Simulation summary

With WC, we obtain for lanthanum diselenide (space group C2/m) a calculated electronic band gap of 1.2 eV. When LaSe2 (P21/c) is measured, the band gap is 1.06 eV (film, optical transmission).

Calculations on BiOI (space group C2/m) with rVV10 (remark: without LO-TO splitting) yield an ω_max(Γ) of 471 1/cm.

With PET-MAD-S 1.6+D3(BJ) (machine-learned potential), we obtain for HfZrSnS6 (space group Cm) ((001) biaxial strain, ε∥ = +2%, ε⊥ = 0) an elastic strain energy of 8.578 meV atom⁻¹ and a ⟨σ∥⟩ (tension positive) of 2.955 GPa.

With GW (G0W0 from r2SCAN), we obtain for K2MgCdBi2 (space group P-4m2) a calculated lowest direct bandgap of 0.551 eV.

Calculations on BaIr2Ni (space group R-3m) with r2SCAN meta-GGA yield a near-Fermi-level density of states (DOS, window half-width ≈ 0.2 eV) of 0.795 states/eV per atom and an average band velocity magnitude at EF of 1.323 10⁵ m/s.

With PET-OMat-S (machine-learned potential), we obtain for BaSrCa2Au4Ag4 (space group C2/m) a V/N of 26 Å^3/atom.

With rSCAN, we obtain for Ga3NAs2 (space group P3m1) (+1.2% (10-10) biaxial strain) a near-Fermi-level density of states (DOS, window half-width ≈ 0.2 eV) of 0.083 states/eV per atom.

With PET-OMAD-S (machine-learned potential), we obtain for Hf3Nb3Au2 (space group R32) a compression modulus of 151 GPa.

Calculations on Ag3Co3SeS5 (space group Cm) with HSE06 hybrid DFT (remark: doubtful: the cell and its end members may not have kept one structure) yield an enthalpy of mixing ΔH_mix from the R-3m end members AgCoS2 and AgCoSe2 of 6.622 meV atom⁻¹.

Calculations on Zr6GaSb (space group Pm-3) (cell parameters taken from Ta6GaSb) with r2SCAN meta-GGA yield a near-Fermi-level density of states (DOS, window half-width ≈ 0.2 eV) of 1.174 states/eV per atom.

With optB86b-vdW, we obtain for CdSnO3 (space group R-3c) (remark: doubtful: it includes the strain energy of another functional's geometry) an energy difference ΔE with respect to the R-3 phase of 26.35 meV atom⁻¹.

Calculations on Ag2Te2Se (space group C2/m) with HISS (remark: doubtful: the cell may not be fully relaxed; without LO-TO splitting) yield an ω_max(Γ) of 218 1/cm.

Calculations on lithium thioantimonate (space group P-43m) with DFT (PBEsol) (remark: without LO-TO splitting) yield an ω_max(Γ) of 399 1/cm.

With HSEsol, we obtain for Y4SnN2S (space group P-6m2) a calculated electronic band gap of 0.0 eV.

With rev-vdW-DF2, we obtain for La2PtSe (space group R-3m) a compression modulus of 69 GPa.

Calculations on BaSrSn (space group P4/nmm) with DFT (PBEsol) yield a frequency of the lowest Γ-point optical mode (negative values denote imaginary frequencies) of 38.37 1/cm.

Calculations on Sc2SnN (space group R-3m) with SevenNet-0 (machine-learned potential) yield a G_VRH of 42.22 GPa, a Young's modulus E in the Hill approximation of 114.9 GPa, an elastic constant C11 of 216.7 GPa, an elastic constant C12 of 117.8 GPa, an elastic constant C13 of 105.5 GPa and an elastic constant C33 of 163.5 GPa.

With r2SCAN+D3(BJ), we obtain for Ta2Se (space group P4/nmm) (-1.6% uniaxial deformation along [110]) a lattice parameter along the a axis of 3.343 angstrom, a unit cell dimension c of 9.967 angstrom, a calculated density of 13.15 g cm⁻³, an average distance from each atom to its closest neighbor of 2.690 angstrom, a min. Ta–1NN distance of 2.637 angstrom and a distance from tantalum to the furthest atom in its first coordination sphere of 3.343 angstrom. Experimentally, unstrained Ta2Se (P4/nmm) has a = 3.375, c = 9.832 Å (diffraction).

Calculations on La3As2Bi (space group P-3m1) with r2SCAN meta-GGA yield a frequency of the lowest Γ-point optical mode (negative values denote imaginary frequencies) of 67.99 1/cm.

Calculations on palmierite (K2PbS2O8) with DFT (PBEsol) yield a V/N of 14 Å^3/atom. Experiment gives K2PbS2O8 (R-3m) a volume of 14.00 Å³/atom (diffraction).

With DFT-LDA, we obtain for Hf2SnS6 (space group C2/m) a formation enthalpy of -1.4 eV/atom.

With BLYP, we obtain for B2Al4AsSb5 (space group P3m1) (applied [0001]–[1-100] shear of +2.25%) a calculated electronic band gap of 0.0 eV.

With vdW-DF2, we obtain for YbMn2Sb2 (space group P-3m1) a formation enthalpy of -0.3 eV/atom.

Calculations on CuO (space group P3221) with r2SCAN+D3(BJ) yield a near-Fermi-level density of states (DOS, window half-width ≈ 0.4 eV) of 0.658 states/eV per atom and a highest zone-center phonon frequency of the computed cell of 451.2 1/cm.